{"compound": "Ta2WMo2(010) surface", "space_group": "#42", "system": "film 6.8 angstroms in thickness", "method": "optB88-vdW", "near-Fermi-level density of states (DOS, window half-width ≈ 0.2 eV) [states/eV per atom]": 1.010}
{"compound": "Al7P6Sb", "space_group": "#146", "system": "neutral antisite P on the Sb sublattice (P_{Sb}), 56-atom supercell", "method": "GGA-PBEsol", "theoretical max. energy gap near E_F [eV]": 1.327, "theoretical energy gap between occupied and unoccupied states [eV]": 1.327}
{"compound": "ordered LaAs0.5Sb0.5", "space_group": "#166", "system": "Se-on-As substitution (Se_{As}), 1-in-7 replacement", "method": "MS-B86bl", "remark": "doubtful: it includes the strain energy of another functional's geometry", "energy of substitution [eV]": -1.21}
{"compound": "Ca2Ir3Si", "space_group": "R-3m", "system": "neutral Si vacancy, 24-atom cell", "method": "BLYP", "near-Fermi-level density of states (DOS, window half-width ≈ 0.4 eV) [states/eV per atom]": 0.663}
{"compound": "Ca2NiZn7", "space_group": "#21", "system": "Au-on-Zn substitution (Au_{Zn}) (site 2 of 5), 1-in-21 replacement", "method": "DFT-LDA", "remark": "doubtful", "near-Fermi-level density of states (DOS, window half-width ≈ 0.4 eV) [states/eV per atom]": 0.471}
{"compound": "Mg3Nb2O8", "space_group": "C2/m", "system": "S substituting for O (next to 1 Nb), 1 in 16", "method": "HSE", "theoretical max. energy gap near E_F [eV]": 3.513, "theoretical energy gap between occupied and unoccupied states [eV]": 3.513}
{"compound": "InAl5P3Sb3", "space_group": "P3m1", "system": "Cd substituting for In, 1 in 4", "method": "DFT-LDA", "remark": "doubtful: it includes the strain energy of another functional's geometry", "energy of substitution [eV]": -0.02}
{"compound": "SnGe2Si3N8", "space_group": "#9", "method": "GGA-PBEsol", "longitudinal sound speed in the polycrystalline material [km/s]": 8.244, "polycrystalline shear wave velocity [km/s]": 4.532, "Debye characteristic temperature from elastic data [K]": 655.8}
{"compound": "InGaS3", "space_group": "#36", "system": "ultrathin sheet, 1-layer-thick film", "method": "PBEsol+D3(BJ)", "theoretical lowest direct band-gap energy E_dir [eV]": 2.185, "experimental value": "bulk InGaS3 (P61): band gap 2.73 eV (imaging spectroscopic ellipsometry)"}
{"compound": "TaWS2Te2", "space_group": "P-6m2", "system": "Nb substituting for Ta, 25% Nb", "method": "HSE06+D3(BJ)", "remark": "doubtful: the cells may differ in a second way, such as a distortion that only some of them made, so their differences needn't come from the stated change", "near-Fermi-level density of states (DOS, window half-width ≈ 0.4 eV) [states/eV per atom]": 0.417}
{"compound": "CaFeOSe", "space_group": "#62", "system": "neutral Fe self-interstitial (Fe_{i}), 32 atoms per supercell, pure elements as reference", "method": "r²SCAN", "formation enthalpy [eV]": 3.51}
{"compound": "indium niobate", "space_group": "#13", "method": "HSE", "unit-cell edge length a [Å]": 4.843, "unit-cell edge length b [Å]": 5.791, "cell length c [Å]": 5.140, "conventional-cell β [deg]": 91.11, "experimental value": "a = 4.836, b = 5.771, c = 5.144 Å (powder X-ray diffraction, on the paper's own axes)"}
{"compound": "RuIr2Co", "space_group": "#119", "method": "PET-OMat-S (machine-learned potential)", "bulk elastic modulus [GPa]": 275}
{"compound": "zincblende mercuric selenide", "system": "Li-on-Hg substitution (Li_{Hg}), 1-in-16 replacement", "method": "r²SCAN", "energy of substitution [eV]": -1.29}
{"compound": "Ir3RhSn2", "space_group": "Pmn21", "method": "r²SCAN", "atomic volume [Å³/atom]": 15.9}
{"compound": "RbBS3", "space_group": "P21/c", "system": "(001) surface, 8.4 Å film", "method": "r²SCAN", "electron affinity [eV]": 2.35}
{"compound": "Zn8S3Se3Te2", "space_group": "#156", "system": "As-on-Te substitution (As_{Te}) (site 1 of 2), 1-in-6 replacement", "method": "r²SCAN", "unit-cell edge length a [Å]": 3.984, "cell length c [Å]": 26.34, "average distance from the dopant site to its 4 nearest neighbors [Å]": 2.385, "per-atom volume change ΔV/V_0 [%]": -1.300}
{"compound": "ZrTa2MoC3", "space_group": "#8", "method": "HSE12s", "theoretical band gap [eV]": 0.00}
{"compound": "ordered YGa0.2Al0.8", "space_group": "#123", "method": "GGA-PBEsol", "remark": "without LO-TO splitting", "highest phonon wavenumber at q = 0 (without LO–TO splitting) [1/cm]": 238}
{"compound": "α-cristobalite aluminium phosphate(110) surface", "system": "film 5.1 angstroms in thickness", "method": "DFT-LDA", "remark": "doubtful: it includes the strain energy of another functional's geometry", "specific surface energy [J m⁻²]": 0.66}
{"compound": "RhPt5", "space_group": "#123", "system": "Cu-on-Pt substitution (Cu_{Pt}) (site 3 of 3), 1-in-45 replacement", "method": "HSE", "near-Fermi-level density of states (DOS, window half-width ≈ 0.4 eV) [states/eV per atom]": 1.024}
{"compound": "CuZn2Al(100) surface", "space_group": "#139", "system": "film 5.6 angstroms in thickness", "method": "v2-sregTM", "WF [eV]": 4.51}
{"compound": "GdRuO4", "space_group": "P21/c", "system": "(001) surface, 3.6 Å film", "method": "PBEsol+SOC", "remark": "not the ground state", "specific surface energy [J m⁻²]": 0.99}
{"compound": "YMnPdSi2(100) surface", "space_group": "#119", "system": "film 8.0 angstroms in thickness", "method": "r²SCAN", "WF [eV]": 4.24}
{"compound": "Hf3C2N(10-10) surface", "space_group": "#164", "system": "film 8.4 angstroms in thickness", "method": "r²SCAN+SOC", "remark": "doubtful: it includes the strain energy of another functional's geometry", "specific surface energy [J m⁻²]": 4.09}
{"compound": "SrY4In5", "space_group": "P4/mmm", "method": "HSE", "near-Fermi-level density of states (DOS, window half-width ≈ 0.2 eV) [states/eV per atom]": 0.451}
{"compound": "LaAg2Al3", "space_group": "#191", "system": "neutral Ag monovacancy (V_{Ag}), 36-atom supercell", "method": "r²SCAN", "near-Fermi-level density of states (DOS, window half-width ≈ 0.4 eV) [states/eV per atom]": 0.307}
{"compound": "Cu2SiTe4", "space_group": "#121", "method": "r²SCAN+D3(BJ)+SOC", "near-Fermi-level density of states (DOS, window half-width ≈ 0.4 eV) [states/eV per atom]": 0.567}
{"compound": "Ir2Rh7(11-20) surface", "space_group": "#162", "system": "film 9.3 angstroms in thickness", "method": "r²SCAN+SOC", "WF [eV]": 4.89}
{"compound": "Hf3GaN2", "space_group": "#194", "system": "C-on-N substitution (C_{N}), 1-in-16 replacement", "method": "GGA-PBEsol", "near-Fermi-level density of states (DOS, window half-width ≈ 0.4 eV) [states/eV per atom]": 0.391}
{"compound": "Ta2Mo2Se5Te3", "space_group": "#156", "system": "P-on-Te substitution (P_{Te}) (site 1 of 3), 1-in-9 replacement", "method": "r²SCAN+rVV10", "unit-cell edge length a [Å]": 3.452, "cell length c [Å]": 26.84, "average distance from the dopant site to its 3 nearest neighbors [Å]": 2.452, "per-atom volume change ΔV/V_0 [%]": -1.024}
{"compound": "BaCuSF", "space_group": "P4/nmm", "system": "(100) surface, 12.1 Å film", "method": "r²SCAN", "E_vac − E_VBM [eV]": 3.43}